First-principles data

hexagonal Ni3Sn in P63/mmc, no. 194 by DFT (PBE) => formation energy -0.1 eV per atom; vs experiment: formation enthalpy = -24.6 kcal/mol (MgCd3 type, 298 K)
orthorhombic palladium monosilicide, Ga atom occupying a Si lattice site (GaSi), Ga doping level: 25% by DFT (PBE) => lattice parameter along the a axis 5.736 Å, unit-cell edge length b 3.373 Å, unit-cell parameter c 6.315 Å, mean distance between the dopant and its 8 nearest neighbours 2.646 Å, volumetric strain based on volume per atom 1.491 %
tetragonal LaNiBP(100) slab in P4/nmm, no. 129, 6.0 Å thin film by r2SCAN meta-GGA => electronic DOS in a window of about ±0.2 eV centered on the Fermi energy 0.529 states/eV per atom
tetragonal KH2N(100) slab in P42/ncm, no. 138, 7.4 Å thin film by PBEsol+D3 (remark: doubtful: it includes the strain energy of another functional's geometry) => surface energy γ 0.3 J/m^2
rhombohedral BaPb3 in R-3m, no. 166 by r2SCAN meta-GGA => electronic DOS in a window of about ±0.4 eV centered on the Fermi energy 0.453 states/eV per atom
delta-molybdenum mononitride in P63mc, no. 186, Sn atom occupying a Mo lattice site (SnMo) (site 2 of 2), substituted fraction x = 1/16 by DFT (PBEsol) => electronic DOS in a window of about ±0.4 eV centered on the Fermi energy 0.457 states/eV per atom
monoclinic PdCo3Ni3AgIn4 in Pm, no. 6 by DFT (PBEsol) => net magnetic moment μ 0.3 Bohr magnetons per atom
trigonal Mg2Pb3SnS6 in P3m1, no. 156 by HSE06 hybrid DFT => calculated largest gap near E_F 0.514 eV, calculated energy gap between occupied and unoccupied states 0.514 eV
cubic Ti2MoAl(110) slab in Fm-3m, no. 225, 8.9 Å thin film by MACE-MPA-0 (machine-learned potential) => surface energy γ 2.0 J/m^2
Ruddlesden-Popper barium orthoplumbate(001) slab in I4/mmm, no. 139, 19.9 Å thin film by PBE0@PBE => electron affinity 2.3 eV
rhombohedral PbCdSeTe(11-20) slab in R3m, no. 160, 4.4 Å thin film by DFT-LDA => ionization energy 5.4 eV
IrSn in P-3m1, neutral Sn-on-Ir antisite, 36-atom cell, Ir-rich by DFT (PBE) (remark: doubtful) => defect formation enthalpy ΔH_f 1.9 eV
tetragonal GaAl4P5(100) slab in I-4m2, no. 119, 7.8 Å thin film by HSE06 hybrid DFT => electron affinity 4.0 eV
orthorhombic PdPtGeSi in Pmn21, no. 31 by PET-OMat-S (machine-learned potential) => average volume per atom 16 Å³/atom
trigonal GeSi2(11-20) slab in P3m1, no. 156, H-terminated 7.9 Å slab by DFT-LDA => calculated E_gap 1.2 eV
orthorhombic NaLaZr2O6 in Imm2, no. 44, neutral Na antisite on the La site (NaLa), 40-atom supercell, elemental reference states by r2SCAN meta-GGA => defect formation enthalpy ΔH_f 8.7 eV
Zr4CuHg in P4/mmm, neutral Cu vacancy, 24-atom cell, from the pure elements by PET-OMat-S (machine-learned potential) => defect formation enthalpy ΔH_f 1.2 eV
MnP-type nickel monosilicide(100) slab in Pnma, no. 62, 10.3 Å thin film by AM05 => calculated E_gap 0.0 eV; vs experiment: bulk NiSi (Pnma): band gap = 0 eV (a metal, no gap)
rhombohedral Si3C2 in R-3m, no. 166, neutral C antisite on the Si site (CSi) (next to 1 C), supercell size: 40 atoms, chemical potential limit: Si-rich by r2SCAN+rVV10 (remark: doubtful: it includes the strain energy of another functional's geometry) => defect formation enthalpy ΔH_f -0.4 eV
alpha-copper indium selenide(110) slab, 4.2 Å thin film by DFT (PBE) => electron affinity 4.1 eV; vs experiment: CuInSe2 (chalcopyrite, I-42d): electron affinity = 4.58 eV (300 K)
InGaZnO4 in R3m, (11-20) surface, 8.3 Å film by vdW-DF2 => ionization energy 6.4 eV
Hf2Zr2S4Te3Se, two-dimensional structure by SevenNet-0 (machine-learned potential) => formation energy -1.3 eV per atom
Pb4SnSeTe4 in R3m, (11-20) surface, 9.1 Å film by DFT-LDA => electron affinity 4.2 eV
In3Ga3AsP5 in Cm by PBE+D3(BJ) => orientationally averaged effective hole mass (harmonic average) 0.133 m_0
Ce2O3, (0001) film, about 12 Å thick by DFT (PBEsol) => spin polarisation near the Fermi level 97.06 %, maximum atom-resolved spin moment 0.913 μ_B
Sc3In2N5 in Immm by r2SCAN meta-GGA (remark: doubtful: it includes the strain energy of another functional's geometry) => formation energy -1.3 eV per atom
tetragonal CdZnO2 in P4/mmm, no. 123 by MACE-MPA-0 (machine-learned potential) => average volume per atom 12 Å³/atom
Cd2HgZn2S5 in R3m, Cu substituting for Zn (site 2 of 2), 1 in 8 by r2SCAN+D3(BJ) (remark: doubtful: it includes the strain energy of another functional's geometry) => energy of substitution 2.0 eV
ilmenite-type LiAsO3 in R-3, Ge substituting for As, 1 in 8 by DFT (PBEsol) (remark: doubtful: it includes the strain energy of another functional's geometry) => energy of substitution 0.5 eV
Pt4TeS3Se4, two-dimensional structure by RPBE (remark: doubtful: it includes the strain energy of another functional's geometry) => E_mix (reference: PtSSe and PtTeSe sheets of the same type) -7.987 meV per atom
ilmenite-type zinc metatitanate(11-20) slab, 10.1 Å thin film by SevenNet-0 (machine-learned potential) => surface energy γ 1.0 J/m^2
orthorhombic caesium triiodide in Pnma, no. 62, Te atom occupying an I lattice site (TeI) (4-fold site), Te doping level: 8.33% by DFT (PBE) => lattice parameter along the a axis 10.95 Å, unit-cell edge length b 7.263 Å, unit-cell parameter c 10.86 Å, mean distance between the dopant and its 2 nearest neighbours 2.928 Å, volumetric strain based on volume per atom 0.605 %